First-principles data

Within hybrid DFT (HSE06), strontium hexafluoroplumbate (SrPbF₆) [R3̄] (constrained to the SrSnF₆ lattice) is found to have a calculated minimum direct energy gap of 5.992 eV.
Within DFT (r2SCAN), CrB-type niobium monoboride ((010) in-plane biaxial strain of +3%, no out-of-plane cell relaxation) is found to have a calculated bandgap of 0.00 eV. Measurements on unstrained NbB (B_f, Cmcm) find a band gap of 0 eV (a metal, no gap).
orthorhombic CuSrO₂ (-3.6% strain applied along the [001] axis) was studied in DFT (r2SCAN), where its atomic volume equals 14.1 Å³/atom.
MoNb [Cmmm] was studied in AM05, where its D(E) averaged from about 0.2 eV below to about 0.2 eV above E_F equals 0.633 states/eV per atom and its Fermi-surface average of v_F equals 7.450 10⁵ m/s.
Lu₈AsP₃Sb₄ [I4/mmm] (constrained to the Sc₈AsP₃Sb₄ lattice) was studied in DFT (r2SCAN), where its calculated bandgap equals 0.00 eV.
Ti₃ZrSi₂ [Fmm2] was studied in DFT (r2SCAN), where its atomic volume equals 16.5 Å³/atom.
Within DFT (r2SCAN), NbTiPbBaO₆ [I4/mmm] (under 4.5 GPa) is found to have a relative volume variation of -2.295 %.
C₁₀H₄F₂O₂Te [Pnma] was studied in rVV10, where its atomic volume equals 12.0 Å³/atom.
Within DFT (r2SCAN), AuAgPd6In4 [P3m1] (on the lattice of AuAgCu6In4) is found to have a D(E) averaged from about 0.4 eV below to about 0.4 eV above E_F of 0.320 states/eV per atom.
AuIrCa [Imma] was studied in optPBE-vdW, where its D(E) averaged from about 0.2 eV below to about 0.2 eV above E_F equals 0.792 states/eV per atom.
Within BEEF-vdW, HgNi₂Sc₃ [P4/mmm] is found to have a formation energy per atom of -0.43 eV/atom.
Within DFT-PBEsol, GdRhGa [Cmcm] is found to have a net magnetic moment μ of 2.40 μB per atom.
Within GW (G₀W₀@r2SCAN), Sn₃Si₃N₈ [C2] is found to have a calculated minimum direct energy gap of 2.950 eV.
ZnNiAs [Pmn2₁] was studied in PET-OMat-S (machine-learned potential), where its lowest q = 0 optical phonon frequency ν_opt (minus sign if imaginary) equals 54.89 cm-1.
Within MS-B86bl, FeMn [Cmmm] (remark: doubtful) is found to have a D(E) averaged from about 0.2 eV below to about 0.2 eV above E_F of 0.726 states/eV per atom and a largest local magnetic moment (spin contribution) of 2.233 μ_B.
Within LC-ωPBE, MnAl2TiO6 [R3] (-0.5% biaxial strain in the (0001) plane) (remark: not the ground state) is found to have a net magnetic moment μ of 0.50 μB per atom.
Within optB88-vdW, PbRhHfLi [F4̄3m] is found to have a shear modulus (VRH average) of 47.72 GPa, a modulus of elasticity (Hill average) of 125.7 GPa, an elastic tensor component C11 of 156.8 GPa, an elastic tensor component C12 of 92.81 GPa and an elastic tensor component C44 of 62.42 GPa.
Within r2SCAN+rVV10, PbAgOBr [P4/nmm] is found to have an atomic volume of 26.4 Å³/atom.
PbInAlMgO₆ [R3] was studied in r2SCAN+rVV10 (remark: doubtful), where its reciprocal of the direction-averaged inverse hole effective mass equals 1.931 m_e.
CoPt4Ni3 [I4/mmm] (at 4.5 GPa) was studied in DFT-PBEsol, where its net magnetic moment μ equals 0.67 μB per atom.
wurtzite-derived Mg₂PN₃ (under biaxial strain of +2.4% in the (100) plane) was studied in DFT-PBEsol (remark: doubtful: two programs disagree under PBEsol), where its strain-induced change in total energy equals 10.68 meV/atom.
Sr2PtIn3Ga4 [P-4m2] was studied in r2SCAN+SOC (remark: doubtful), where its D(E) averaged from about 0.2 eV below to about 0.2 eV above E_F equals 0.314 states/eV per atom.
Within DFT-PBEsol, Ag4Cu5 [I4/mmm] is found to have a formation energy per atom of 0.04 eV/atom.
Within DFT-PBEsol, NbSrF₆ [Fm3̄m] is found to have a D(E) averaged from about 0.2 eV below to about 0.2 eV above E_F of 1.741 states/eV per atom.
Within DFT-PBEsol, Al₂W₅Ti [P4̄m2] is found to have a D(E) averaged from about 0.2 eV below to about 0.2 eV above E_F of 0.462 states/eV per atom, a shear modulus (VRH average) of 130.5 GPa, a modulus of elasticity (Hill average) of 331.7 GPa, an elastic tensor component C11 of 488.6 GPa, an elastic tensor component C12 of 117.9 GPa and an elastic tensor component C13 of 127.5 GPa.
Within TASK, Cd₅STe₄ [Imm2] is found to have a calculated bandgap of 1.83 eV.
PbHgCu₂S₂Se₂ [Fmm2] was studied in SevenNet-0 (machine-learned potential) (remark: without LO-TO splitting), where its highest-frequency Γ mode without LO–TO splitting equals 262 cm-1.
Within r2SCAN-L, AuGa2Sb3As6 [P3m1] is found to have a D(E) averaged from about 0.4 eV below to about 0.4 eV above E_F of 0.343 states/eV per atom.
Within DFT-PBEsol, C₄H₁₂I₄N₂ [P1̄] (under 1.5 GPa) is found to have a lowest q = 0 optical phonon frequency ν_opt (minus sign if imaginary) of 45.06 cm-1.
Within DFT-PBEsol, AgSc₅S₈ [F4̄3m] (under biaxial strain of -1% in the (111) plane) is found to have a strain-induced change in total energy of 1.576 meV/atom and a ⟨σ_∥⟩ (tension positive) of -1.120 GPa.
Within DFT (LDA), CuNbO3 [P21/c] (+2% biaxial strain in the (001) plane) is found to have a calculated minimum direct energy gap of 0.934 eV. When unstrained CuNbO3 (C2/m) is measured, the smallest direct gap is 2.09 eV (powder, diffuse reflectance).
Pt₆CrV [P4/mmm] was studied in DFT (r2SCAN), where its formation energy per atom equals -0.45 eV/atom.